DFT results

formula  space group  case  experiment  method  remark  result
monoclinic Ir3Pt2Ni  C2/m  -  -  GGA-PBEsol  without LO-TO splitting  highest optical phonon frequency at Γ 233 cm⁻¹
cubic W3Au  Pm-3n  -1.6% uniaxial strain parallel to [111]  -  r2SCAN+SOC  -  V/N 16 A^3/atom
monoclinic H2MnO2  C2/m  ε_biax = -1% in the (001) plane  -  rev-vdW-DF2  -  longest center-to-vertex distance in the H coordination polyhedron 0.980 angstrom; strain perpendicular to the (001) plane 0.758 %
rock-salt InP  Fm-3m  -  bulk modulus 130 GPa (NaCl, high-pressure phase, extrapolated to zero pressure, ADXD)  GGA-PBEsol  -  bulk modulus 87 GPa
tetragonal TiPdAu  I4mm  -3% uniaxial strain parallel to [110]  -  GGA-PBEsol  -  computed bandgap energy 0.0 eV
rhombohedral Ga2In5As2Sb5  R3m  P = 1 GPa  -  r²SCAN  -  volumetric strain -1.928 %
C10H8I2N2Ni  C2/c  on the lattice of C10H8I2N2Pt  -  rVV10  doubtful  hole eff. mass (directional harmonic avg.) 5.924 m_e
monoclinic ordered Sr2Mg0.5Zn0.5Sb2  Cm  ε_biax = -0.75% in the (001) plane  -  r²SCAN  -  hole eff. mass (directional harmonic avg.) 0.302 m_e; energy difference ΔE with respect to the unstrained lattice 0.855 meV/atom; average in-plane stress (σ_xx + σ_yy)/2 (tensile > 0) -0.516 GPa
orthorhombic Ti5C2N3  Immm  ε_biax = +1.5% in the (001) plane  -  GGA-PBEsol  -  V/N 10 A^3/atom
monoclinic MoPt2S6  C2/m  at the lattice parameters of MoPt2Se6  -  r2SCAN+rVV10  -  average DOS within approximately ±0.2 eV of the Fermi level 0.213 states/eV per atom; spin polarization near the Fermi level 79.07 %; largest atomic spin magnetic moment 1.768 Bohr magnetons
orthorhombic ordered AlP0.875As0.125  Fmm2  -  -  r²SCAN  -  effective mass of electrons 0.32 m_e
HfMoZr4N6  Pm  +2.4% uniaxial strain along [001]  -  r²SCAN  -  longest center-to-vertex distance in the Zr coordination polyhedron 2.368 angstrom; average transverse strain -0.722 %
HfTiZr2Ta4Ge4  P4mm  +1% uniaxial strain along [100]  -  r²SCAN  -  V/N 18 A^3/atom
triclinic HgGaAlSe3Te  P1  -  -  r²SCAN  -  V/N 28 A^3/atom
Cd2CrAl3O8  R-3m  +2.25% shear strain between [11-20] and [0001]  -  r²SCAN  -  net magnetic moment μ 0.2 μB per atom
tetragonal LiCuHgSiS4  I-4  -  -  HSE  -  formation energy -0.7 eV per atom
Cr3S4  R-3  at 8 GPa  Cr3S4 (C2/m) at ambient pressure: volume 15.71 Å³/atom (diffraction)  r²SCAN  -  V/N 15 A^3/atom
rhombohedral H4MnAs3NS6  R3  ε_biax = +1.5% in the (0001) plane  -  GGA-PBEsol  -  net magnetic moment μ 0.3 μB per atom
zinc-blende manganese telluride  -  ε_biax = -0.75% in the (111) plane  -  LDA  -  orbital moment m_orb of the most strongly magnetic element 0.052 Bohr magnetons; energy difference ΔE with respect to the unstrained lattice 0.596 meV/atom; average in-plane stress (σ_xx + σ_yy)/2 (tensile > 0) -0.418 GPa
rhombohedral Cd2Zn3Ga3  R32  ε_biax = +3% in the (0001) plane  -  HSE  -  V/N 18 A^3/atom
LaCoPtSi2  P4/nmm  spins ferromagnetic  -  GGA-PBEsol  -  lattice parameter along the a axis 4.166 angstrom; c 9.682 angstrom; ρ 8.878 g/cm3; mean nearest-neighbor separation 2.537 angstrom
trigonal ordered Cd0.5Mg0.5Se0.75Te0.25  P3m1  -  -  r²SCAN  -  V/N 29 A^3/atom
tetragonal Na2MnSiSe4  P-4  (100) plane strained biaxially by +1%, remaining dimensions unchanged  -  GGA-PBEsol  -  net magnetic moment μ 0.0 μB per atom
hexagonal WTa2Se6  P-6m2  -  -  r2SCAN+rVV10  -  average DOS within approximately ±0.2 eV of the Fermi level 0.537 states/eV per atom